At the HSE06 hybrid DFT level, TlYTe4 (#125) shows a calculated lowest direct bandgap of 1.61 eV. At the HSE06 hybrid DFT level, barium digermanate (#64) shows a calculated lowest direct bandgap of 3.98 eV. At the HSE06 hybrid DFT level, delta′-SrSiO3 (P21/c) shows a calculated lowest direct bandgap of 6.53 eV. At the r²SCAN+U level, Mn2O(BO3) (P21/c) shows a calculated lowest direct bandgap of 1.33 eV. At the r2SCAN meta-GGA level, OsAl2 (I4/mmm) shows a calculated lowest direct bandgap of 1.46 eV. According to HSE06 hybrid DFT, SrSbF5 (#57) has a calculated lowest direct bandgap of 6.31 eV. According to HSE06 hybrid DFT, MnPt2Se6 (#12) has a calculated lowest direct bandgap of 0.70 eV and a calculated fundamental gap including spin–orbit effects of 0.62 eV. According to HSE06 hybrid DFT, LiBaN (#62) has a calculated lowest direct bandgap of 1.31 eV and a calculated fundamental gap including spin–orbit effects of 1.31 eV. At the r²SCANh level, wurtzite lithium bromide shows a calculated lowest direct bandgap of 6.26 eV, a crystal density of 2.88 g/cm^3 and an energy relative to competing phases of -946 meV per atom. In experiments on LiBr (Fm-3m), the band gap is 7.6 eV and the density is 3.464 g/cm³ (298 K, given as specific gravity). At the r²SCAN+rVV10 level, Rb2KAlO3 (C2/m) shows a calculated lowest direct bandgap of 3.52 eV. At the HSE06 hybrid DFT level, CaSbO2I (P21/m) shows a calculated lowest direct bandgap of 4.26 eV. According to HSE06 hybrid DFT, Rb3GaF6 (#225) has a calculated lowest direct bandgap of 8.26 eV. At the HSE06 hybrid DFT level, YCrWO6 (#33) shows a calculated lowest direct bandgap of 3.70 eV. At the HSE06 hybrid DFT level, CuPt-ordered InGaP2 (R3m) shows a calculated lowest direct bandgap of 1.54 eV. Measurements on it find a band gap of 1.8 eV (CuPt-ordered, 298 K, approximate, spontaneously ordered sample). At the HSE06 hybrid DFT level, AlTi4Se4S4 (F-43m) shows a calculated lowest direct bandgap of 1.25 eV. At the HSE06 hybrid DFT level, Sc2TeSe2 (Immm) shows a calculated lowest direct bandgap of 2.09 eV and a calculated fundamental gap including spin–orbit effects of 1.27 eV. At the HSE06 hybrid DFT level, BeSiAsP (#9) shows a calculated lowest direct bandgap of 1.71 eV. At the PBE0 level, Ba5(BO3)3Br (#20) shows a calculated lowest direct bandgap of 6.22 eV, a crystal density of 4.966 g/cm^3 and an energy relative to competing phases of 0 meV per atom. According to HSE06 hybrid DFT, V2SiO4 (#227) has a calculated lowest direct bandgap of 3.07 eV, a crystal density of 4.65 g/cm^3 and an energy relative to competing phases of -41 meV per atom. According to HSE06 hybrid DFT, chalcopyrite copper indium ditelluride has a calculated lowest direct bandgap of 1.02 eV. As measured, CuInTe2 (I-42d) has a band gap of 1.01 eV (chalcopyrite). According to HSE06 hybrid DFT, Na3BeH5 (#140) has a calculated lowest direct bandgap of 5.62 eV. According to HSE06 hybrid DFT, Cu3Nb2O8 (P-1) has a calculated lowest direct bandgap of 3.39 eV, a calculated fundamental gap including spin–orbit effects of 3.30 eV, a crystal density of 5.55 g/cm^3 and an energy relative to competing phases of -1 meV per atom. Measurements on Cu3Nb2O8 (P-1) find a band gap of 2.5 eV (film, 145 nm, 295 K, UV-vis absorption edge). According to HSE06 hybrid DFT, neodymium gallium borate (#155) (remark: 4f levels left out) has a calculated lowest direct bandgap of 6.92 eV. According to r²SCAN+U, barium divanadate (#2) has a calculated lowest direct bandgap of 3.97 eV. As measured, it has a band gap of 3.09 eV (powder, UV-visible absorption edge). According to HSE06 hybrid DFT, BaCa2N2 (#164) has a calculated lowest direct bandgap of 2.08 eV. At the HSE06 hybrid DFT level, beta-dimagnesium silicide shows a calculated lowest direct bandgap of 2.57 eV. In the lab, it shows a smallest direct gap of 2.17 eV. According to HSE06 hybrid DFT, lanthanum cobaltate (#15) has a calculated lowest direct bandgap of 2.61 eV, a crystal density of 7.21 g/cm^3 and an energy relative to competing phases of 2 meV per atom. Experimentally, LaCoO3 (R-3c) has a band gap of 0.3 eV and a density of 7.28 g/cm³ (298 K, from lattice constants). At the HSE06 hybrid DFT level, MnV2O5 (#63) shows a calculated lowest direct bandgap of 2.36 eV, a crystal density of 4.33 g/cm^3 and an energy relative to competing phases of 18 meV per atom. At the HSE06 hybrid DFT level, ordered BeTe0.5Se0.5 (#122) shows a calculated lowest direct bandgap of 2.95 eV. At the HSE06 hybrid DFT level, Sr5Ga6O14 (#14) shows a calculated lowest direct bandgap of 4.76 eV. At the HSE06 hybrid DFT level, Rb2Ba(CO3)2 (#166) shows a calculated lowest direct bandgap of 5.35 eV. At the HSE06 hybrid DFT level, BaMg2Se3 (#71) shows a calculated lowest direct bandgap of 2.78 eV.